skutterudite IrSb3, uniaxial strain ∥ [111]: -2.4% by HSE06 -> theoretical E_gap 0.70 eV
ZnSiTe3 (space group R3c) by PBEsol -> theoretical E_gap 0.00 eV
AuCu3-type ScGa3, in the ScAl3 lattice by vdW-DF-cx -> theoretical E_gap 0.00 eV [experiment: unstrained ScGa3 (Pm-3m): band gap 0 eV (a metal, no gap)]
hexagonal V4P2O (space group P-6m2), at a pressure of 10 GPa by PBEsol -> theoretical E_gap 0.00 eV
orthorhombic ZrTiO4 (space group Cmmm), ε_biax = +2% in the (001) plane, all other strains zero by GW (G0W0@PBEsol) -> theoretical E_gap 3.36 eV [experiment: unstrained ZrTiO4 (alloy, Pbcn): band gap 3.65 eV (diffuse reflectance at room temperature)]
L12 TiPd3, in the TiZn3 lattice by PBEsol+SOC -> theoretical E_gap 0.00 eV
α-cristobalite SiO2 (space group P4_12_12) by PBE+D3 -> theoretical E_gap 6.15 eV [experiment: SiO2 (quartz, P3121): band gap 9.0 eV (approximate)]
TlGaSSe, free-standing 2D crystal by LDA -> theoretical E_gap 0.47 eV
orthorhombic HPbOCl (space group Pnma), applied [001]–[010] shear of +4.5% by HSE06@PBE -> theoretical E_gap 4.32 eV
B2 CoAl (space group Pm-3m), +4.5% uniaxial strain along [111] by r²SCAN -> theoretical E_gap 0.00 eV [experiment: unstrained CoAl (Pm-3m): band gap 0 eV (metallic, no gap)]
tetragonal NaLaTa2O7 (space group P4/mmm) by HSE06@PBE -> theoretical E_gap 4.11 eV
cubic InB3N4 (space group P-43m) by HSE06 -> theoretical E_gap 4.66 eV